First-principles data

As measured, ZnSc2Se4 (Fd-3m) has a band gap of 1.33 eV (powder, band-to-band photoluminescence peak). When ZnSc2Se4 spinel is calculated with HSE06, the calculated least direct gap is 1.01 eV.